First-principles data

Within rVV10, Sr2Pd4As3Pb (P-4m2) is found to have a D(E) averaged from about 0.2 eV below to about 0.2 eV above EF of 0.595 states/eV per atom. hexagonal CaPdP (P6₃/mmc, hexagonal) (biaxial ε∥ = +1%, (101̄0) plane) was studied in SCAN, where its calculated band gap Eg equals 0.00 eV. rhombohedral Ru₂RhNi₂Ga₅ (R3̄m, rhombohedral) was studied in DFT-r2SCAN, where its ρ equals 9.882 g/cm³, its mean distance to the closest neighbouring atom equals 2.517 angstrom, its lattice parameter a equals 4.177 angstrom, its unit-cell parameter c equals 25.72 angstrom and its average first-shell bond length around the Ga site equals 2.716 angstrom. C8H7Cl4N2O2 (P21/m) was studied in r2SCAN+D3(BJ), where its lattice parameter a equals 3.759 angstrom, its length of lattice vector b equals 16.48 angstrom, its unit-cell parameter c equals 8.801 angstrom, its ρ equals 1.891 g/cm³, its mean distance to the closest neighbouring atom equals 1.269 angstrom and its interaxial angle β in the conventional cell equals 100.8 deg. When C8H7Cl4N2O2 (P21/m) is measured, a = 3.793, b = 16.716, c = 8.855 Å (single crystal, 100 K, single-crystal X-ray diffraction, on the paper's own axes). Within LC-ωPBE, trigonal CsGeO₆Cl (P312, trigonal) is found to have a calculated band gap Eg of 9.61 eV. trigonal GeSi₄C (P3m1, trigonal) was studied in DFT-r2SCAN (remark: doubtful: it includes the strain energy of another functional's geometry), where its E_form equals 0.41 eV atom⁻¹. cubic WCu₃ (Fm3̄m, cubic) (biaxial ε∥ = -3.6%, (001) plane) was studied in DFT-PBEsol, where its calculated band gap Eg equals 0.00 eV. rhombohedral As₂SSe₂ (R3̄m, rhombohedral) (-1.2% [112̄0] uniaxial strain) was studied in r2SCAN+D3(BJ), where its effective mass of electrons equals 0.16 m_0. MoSe2 (P-6m2) (at 2 GPa) was studied in DFT (LDA), where its mean atomic volume equals 19.2 A^3/atom. tetragonal CsTlRuBr₆ (P4/nmm, tetragonal) was studied in DFT-PBEsol, where its net magnetization equals 0.22 μ_B/atom. Ti2SnN (P63/mmc) (+2% biaxial strain in the (0001) plane) was studied in AM05, where its calculated band gap Eg equals 0.00 eV. FrAgCu2S2 (C2/c) (P-1 order) was studied in DFT-r2SCAN (remark: doubtful), where its effective mass of electrons equals 0.48 m_0.